DFT results

In experiments on Gd2Mn3Sb4S12 (C2/m), the volume is 22.04 Å³/atom (293 K, diffraction). According to PBE+U, monoclinic Gd2Mn3Sb4S12 in #8 has a mean atomic volume of 22 Å3/atom. When MnZn3 (Pm-3m) is measured, the volume is 14.38 Å³/atom (diffraction). At the PW91 level, cubic MnZn3 in #221 (remark: not the ground state) shows a mean atomic volume of 13 Å3/atom. Experimentally, unstrained SiO2 (P6222) has a volume of 13.23 Å³/atom (diffraction). According to Vashishta (force field), beta-quartz silica ((11-20) plane strained biaxially by -2%) has a mean atomic volume of 13 Å3/atom. According to DFT-PBE, ScIrSi3 in I4mm (+3% uniaxial strain along [110]) has a mean atomic volume of 17 Å3/atom. According to DFT (LDA), rhombohedral Fe2HfTiO6 in #146 (remark: doubtful: the run may have ended in a false, metastable or unconverged electronic or spin state) has a mean atomic volume of 10 Å3/atom. At the DFT-PBEsol level, monoclinic GeSi2 in #8 (uniaxially strained by -2% along [010]) shows a mean atomic volume of 21 Å3/atom. As measured, ZrO2 (P42/nmc) at ambient pressure has a volume of 11.13 Å³/atom (diffraction). According to DFT (r2SCAN), ZrO2 in P42/nmc (at 2.5 GPa) has a mean atomic volume of 11 Å3/atom. According to PET-MAD-S 1.6 (machine-learned potential), trigonal Mo4Cr4CN7 in #156 ((0001) plane strained biaxially by +0.8%) has a mean atomic volume of 9 Å3/atom. At the PET-OMAD-S (machine-learned potential) level, W2MoSi6 in C2/m (-3% biaxial strain in the (001) plane) shows a mean atomic volume of 13 Å3/atom. According to PET-MAD-S 1.6 (machine-learned potential), trigonal ZrSi2CGe2 in #156 has a mean atomic volume of 17 Å3/atom. At the DFT (r2SCAN) level, monoclinic CdZn3Se2Te2 in #6 shows a mean atomic volume of 27 Å3/atom. At the PBE+D3(BJ) level, tetragonal Ti5AlI2 in #139 (uniaxially strained by -1% along [001]) shows a mean atomic volume of 21 Å3/atom. At the DFT-PBE level, rhombohedral ordered Cd0.5Mg0.5S in #160 ((0001) plane strained biaxially by +0.5%) shows a mean atomic volume of 25 Å3/atom. According to DFT-PBE, hexagonal PbBPF10 in #189 has a mean atomic volume of 14 Å3/atom. At the GFN1-xTB (tight binding) level, monoclinic ordered Sc0.125In0.875N in #12 (uniaxially strained by -2% along [001]) shows a mean atomic volume of 11 Å3/atom. According to DFT (LDA), hexagonal MoPb2 in #180 has a mean atomic volume of 21 Å3/atom. According to SevenNet-0 (machine-learned potential), VNbCN in P3m1 has a mean atomic volume of 10 Å3/atom. According to SCAN, tetragonal Ti2PtCu in #99 has a mean atomic volume of 15 Å3/atom. At the DFT-PBEsol level, RhPtCo3Al10 in Pm shows a mean atomic volume of 16 Å3/atom. According to DFT (r2SCAN), CoNiCuAl3 in Cmcm has a mean atomic volume of 12 Å3/atom. Measurements on unstrained Co3Sn2S2 (R-3m) find a volume of 15.54 Å³/atom (diffraction). According to MACE-MPA-0 (machine-learned potential), shandite Co3Sn2S2 ((10-10) plane strained biaxially by +1.5%) has a mean atomic volume of 16 Å3/atom. According to PBE+D3(BJ), trigonal SnTiSSe3 in #156 has a mean atomic volume of 22 Å3/atom. In the lab, CdS (F-43m) shows a volume of 24.81 Å³/atom (diffraction). At the PBE+D2 level, rock-salt cadmium sulfide shows a mean atomic volume of 20 Å3/atom. At the SevenNet-0 (machine-learned potential) level, YAgAs2 in P4/nmm shows a mean atomic volume of 21 Å3/atom.